{"compound": "KTlPb2I6", "space_group": "No. 38", "system": "superlattice period 1 + 1", "method": "MACE-MPA-0 (machine-learned potential)", "energy of formation [eV/atom]": -1.0}
{"compound": "TaNbC2", "space_group": "P-6m2", "method": "PET-MAD-S 1.6 (machine-learned potential)", "elastic constant C44 [GPa]": 28.93, "highest zone-centre vibration of the computed cell [cm⁻¹]": 595.3}
{"compound": "InScSTe2", "system": "sheet, double layer, interlayer rotation 180°, S at the In top site", "method": "HSEsol", "remark": "doubtful", "electron affinity [eV]": 4.7}
{"compound": "Sn2Ge2SSe2Te", "space_group": "No. 6", "system": "superlattice period 2 + 2", "method": "DFT-LDA", "calculated band gap [eV]": 0.3}
{"compound": "InS", "system": "sheet, bilayer, one layer rotated by 180°, S directly above S", "method": "DFT-LDA", "ionization energy [eV]": 6.3}
{"compound": "GeSb2STe3", "system": "sheet, double layer, interlayer rotation 180°, Te at the Sb top site", "method": "rev-vdW-DF2", "remark": "doubtful: the k-mesh, or the interpolation on it, may be too coarse", "work function [eV]": 4.4}
{"compound": "InAlAs2", "space_group": "R3m", "method": "RPBE", "mean electron mass [m_e]": 0.04}
{"compound": "SnSiC2", "space_group": "No. 186", "method": "GW (G0W0 from PBE)", "calculated band gap [eV]": 1.7}
{"compound": "TaAg", "space_group": "No. 129", "method": "DFT (PBE)", "density of states within about 0.4 eV of the Fermi level [states/eV per atom]": 0.796}
{"compound": "PbSe", "system": "sheet, bilayer, parallel stacking, Pb above a hollow site", "method": "DFT-LDA", "remark": "doubtful: the gap is so narrow that the bands may be crossed or inverted", "calculated smallest direct gap [eV]": 0.431}
{"compound": "rock-salt CrN", "expt.": "volume = 8.92 Å³/atom (diffraction)", "method": "DFT (r2SCAN)", "remark": "not the ground state; doubtful", "volume [Å³/atom]": 9}
{"compound": "Zn2PBr", "system": "sheet, double layer, interlayer rotation 180°, Br at the Zn top site", "method": "revPBE+D3(BJ)", "remark": "doubtful", "electron affinity [eV]": 3.8}
{"compound": "Ga2SbAs", "space_group": "No. 31", "system": "superlattice period 4 + 4", "method": "DFT (PBEsol)", "density [g/cm³]": 5.465, "mean distance to the nearest neighbour [Å]": 2.514, "lattice constant a [Å]": 4.166, "lattice constant b [Å]": 16.72, "lattice constant c [Å]": 5.864, "mean distance from Sb to its 4 nearest neighbours [Å]": 2.617}
{"compound": "ZnHgHf2O6", "space_group": "No. 148", "system": "superlattice period 2 + 2", "method": "MACE-MPA-0 (machine-learned potential)", "energy of formation [eV/atom]": -2.6}
{"compound": "Hf2Zr2NbVN6", "space_group": "No. 156", "system": "superlattice period 2 + 2", "method": "PET-OMat-S (machine-learned potential)", "volume [Å³/atom]": 11}
{"compound": "HfSe2", "system": "sheet, two layers, parallel, Se over Se", "method": "SevenNet-l3i5+D3(BJ) (machine-learned potential)", "binding energy of the two layers [J/m²]": 0.258}
{"compound": "CrMoN2", "space_group": "No. 156", "system": "superlattice period 2 + 2", "method": "DFT-LDA", "density [g/cm³]": 8.371, "mean distance to the nearest neighbour [Å]": 2.054, "lattice constant a [Å]": 2.745, "lattice constant c [Å]": 10.70, "mean distance from Mo to its 6 nearest neighbours [Å]": 2.131, "mean distance from Cr to its 6 nearest neighbours [Å]": 2.018}
{"compound": "SrPd2AsSb", "space_group": "No. 107", "method": "DFT (PBEsol)", "density of states within about 0.4 eV of the Fermi level [states/eV per atom]": 0.423}
{"compound": "BaSrMg4Bi4", "space_group": "P-3m1", "system": "2 + 2 superlattice", "method": "DFT-LDA", "remark": "doubtful: it includes the strain energy of another functional's geometry", "energy of formation [eV/atom]": -0.7}
{"compound": "1T-NiTe2", "expt.": "formation enthalpy = -21 kcal/mol (298 K)", "method": "AM05", "energy of formation [eV/atom]": -0.1}
{"compound": "Pd", "space_group": "Fm-3m", "method": "DFT (PBEsol)", "remark": "doubtful", "density of states within about 0.4 eV of the Fermi level [states/eV per atom]": 1.633}
{"compound": "GdYO3", "space_group": "No. 156", "method": "DFT (PBEsol)", "largest spin moment on one atom [μB]": 6.774}
{"compound": "ZnSnO2", "space_group": "No. 129", "system": "superlattice period 2 + 2", "method": "DFT-LDA", "mean electron mass [m_e]": 0.31}
{"compound": "Ag4CoCuSn2", "space_group": "No. 6", "system": "superlattice period 1 + 1", "method": "PET-OMat-S (machine-learned potential)", "shear modulus (Hill average) [GPa]": 19.12, "Young's modulus (Hill average) [GPa]": 53.22, "highest zone-centre vibration of the computed cell [cm⁻¹]": 200.8}